According to DFT-HSE06, Ge2Sb2Te5 (space group Cm) has a calculated energy band gap of 0.00 eV. When Ge2Sb2Te5 (amorphous) is measured, the optical gap is 0.7 eV (optical absorption).
According to WC, MnAuSb (space group I$\bar{4}$m2, no. 119) has a calculated energy band gap of 0.00 eV.
According to DFT-HSE06, LaNbO4 (space group P-4m2) has a calculated energy band gap of 2.76 eV. As measured, LaNbO4 (monoclinic fergusonite, C2/c) has a band gap of 4.35 eV (powder, UV-vis diffuse reflectance).
At the DFT-PBEsol level, SnGe$_{7}$Si$_{4}$ (space group P3m1, no. 156) shows a calculated energy band gap of 0.00 eV.
At the BLYP level, Zr$_{3}$HfO$_{8}$ (space group Immm, no. 71) shows a calculated energy band gap of 3.64 eV.
According to HSE06@PBE, PdNa$_{2}$As$_{2}$ (space group Cmcm, no. 63) (remark: doubtful: the step to a band edge, which was taken from another method's bands, may not hold here) has a calculated energy band gap of 1.03 eV.
According to PBE0, ZnTiO3 (space group R-3c) has a calculated energy band gap of 4.78 eV. Measurements on ZnTiO3 (R-3) find a band gap of 3.1 eV.
At the DFT-PBE level, VTaS$_{5}$ (space group C2/m, no. 12) shows a calculated energy band gap of 0.00 eV.
According to DFT-r2SCAN, Ge$_{3}$SiO$_{8}$ (space group Cmmm, no. 65) (+0.5% (001) biaxial strain) has a calculated energy band gap of 3.05 eV.
According to DFT-HSE06, SnSi$_{3}$ (space group P3m1, no. 156) (+3.6% axial strain in the [1$\bar{1}$00] direction) has a calculated energy band gap of 0.24 eV.
According to DFT-PBE, S (space group P3221) (+3% uniaxial strain along [1-100]) has a calculated energy band gap of 1.72 eV. Measurements on unstrained S (native sulfur, Fddd) find a band gap of 2.6 eV (approximate).
According to GW (G₀W₀@LDA), fluorite CdF2 (space group Fm-3m) (+0.8% biaxial strain in the (111) plane) has a calculated energy band gap of 5.58 eV. Experiment gives unstrained CdF2 (Fm-3m) a band gap of 7.8 eV (an indirect gap, at an unstated temperature).
According to DFT-r2SCAN, GaAlCu$_{2}$O$_{4}$ (space group Imm2, no. 44) (+0.5% (001) biaxial strain) has a calculated energy band gap of 1.75 eV. In the lab, unstrained CuAl0.5Ga0.5O2 (alloy, R-3m) shows a band gap of 2.84 eV (optical absorption).
According to DFT-HSE06, Cs4BiNbCl12 (space group R-3m) has a calculated energy band gap of 1.35 eV.
According to LAK, HfLi$_{8}$O$_{6}$ (space group R$\bar{3}$, no. 148) (at 2.5 gigapascals) has a calculated energy band gap of 6.38 eV.
At the revPBE level, an ultrathin sheet of GaTlS$_{2}$ (isotropic in-plane strain of +2%) shows a calculated energy band gap of 1.23 eV.